compound; space group; method; volume per atom [Å3/atom]; measured
α-cristobalite silicon(IV) oxide; P41212; DFT (LDA); 14; volume = 14.27 Å³/atom (diffraction)
Cd3BN3; P4/mmm; DFT (PBEsol); 13; -